Simulation summary

PBEsol run on Ti3Mo3AgAl in R3, rhombohedral finished: volume per atom = 15.6 A^3/atom
PBEsol run on Mg4CoNiO6 in C2/m, monoclinic finished: volume per atom = 9.2 A^3/atom
HISS run on dicopper tin trisulfide (Cu2SnS3) in Cc, monoclinic finished: volume per atom = 20.1 A^3/atom; vs experiment: volume = 20.06 Å³/atom (293 K, diffraction)
LDA run on Mg3Zr2Ru in P4/mmm, tetragonal finished: volume per atom = 19.8 A^3/atom
HSE06 run on α-tungsten(VI) oxide in P4/ncc, tetragonal, -3% uniaxial strain along [110] finished: volume per atom = 13.3 A^3/atom; vs experiment: unstrained WO3 (P4/ncc): volume = 13.74 Å³/atom (diffraction)
MACE-MPA-0 (machine-learned potential) run on BeCuSn2As4 in I-42m, tetragonal finished: volume per atom = 23.7 A^3/atom
HSE06 run on Ca3CoC4 in C2/m, monoclinic, -0.5% biaxial strain in the (100) plane finished: volume per atom = 15.3 A^3/atom
r2SCAN run on Ti7MnGe4 in C2/m, monoclinic, +1.6% biaxial strain in the (001) plane finished: volume per atom = 15.9 A^3/atom
r²SCAN-L run on TiNb2RuN4 in P-3m1, trigonal finished: volume per atom = 10.4 A^3/atom
MS1 run on Rb2NiBr5 in I4mm, tetragonal finished: volume per atom = 36.2 A^3/atom
r²SCAN-L run on HfAg2In in Fm-3m, cubic finished: volume per atom = 19.2 A^3/atom
PBEsol run on lithium niobite (LiNbO2) in R3m, rhombohedral finished: volume per atom = 9.5 A^3/atom; vs experiment: LiNbO2 (P63/mmc): volume = 9.66 Å³/atom (diffraction)
r²SCAN+rVV10 run on 2H-tungsten ditelluride, +0.8% uniaxial strain along [0001] finished: volume per atom = 25.9 A^3/atom
vdW-DF3-opt2 run on Li3SbSe4 in I-42m finished: volume per atom = 25.0 A^3/atom
HISS run on Fe6AlGe in P4/mmm (remark: doubtful: it relaxed to a cell whose proportions differ from the given one's by over 8%) finished: volume per atom = 13.1 A^3/atom
HSE06 run on AgPS in Pnma, orthorhombic, -2.4% biaxial strain in the (001) plane finished: volume per atom = 20.5 A^3/atom